Calculated properties

Crystal	Symmetry	Case	Theory	Remark	Result	experiment
pyrochlore neodymium tin oxide	-	-	r2SCAN0	4f levels left out	calculated band gap 5.84 eV	band gap = 3.5 eV (pyrochlore)
Pr2GeAs	Cmcm	-	r²SCAN	-	E_form -1.34 eV/atom	-
LiNbWO6	P-42_1m	-	r2SCANh	-	cell volume per atom 11.2 A^3/atom	volume = 11.29 Å³/atom (diffraction)
Dy4Te3S4	C2/m	-	r2SCAN+rVV10	4f moments left out	magnetic moment 0.00 Bohr magnetons per atom	-
Cu10Hg3Zn2Sn5S20	C2	Ni on Cu's site	r2SCAN, against HSE06's band edges	-	donor CTL below the CB minimum 0.19 eV; deepest defect level measured from the nearest band edge 0.19 eV; defect capture barrier Eb (classical) 1.32 eV; acceptor PL peak energy 0.60 eV	-
orthorhombic VIr(2 0 1) surface	-	-	r²SCAN	-	electron work function 4.62 eV	-
Zr2CTe	P6_3/mmc	-	r²SCAN	-	K0 142 GPa	-
Ta2Ge(2 1 1) surface	I4/mcm	-	r²SCAN	-	electron work function 4.36 eV	-
Hg15Cd16RhO16Se16	P1	-	r²SCAN	-	rigidity modulus 13 GPa; Young's modulus 37 GPa	-
Sc3CuSi2(1 0 2) surface	Pnma	-	r2SCAN+rVV10	-	electron work function 3.16 eV	-
Gd2NiRh	Pmc2_1	-	r²SCAN	the magnetic order is undecided	largest atomic magnetic moment 7.11 Bohr magnetons; μ0M 2.01 T; spin polarization ratio at the Fermi energy (absolute value) 28 %; E(lowest non-FM order) − E(FM) 4 meV per magnetic atom	-
Ge8Te7Se	R3m	-	G₀W₀@r2SCAN	-	calculated G₀W₀ quasiparticle band gap 0.61 eV	-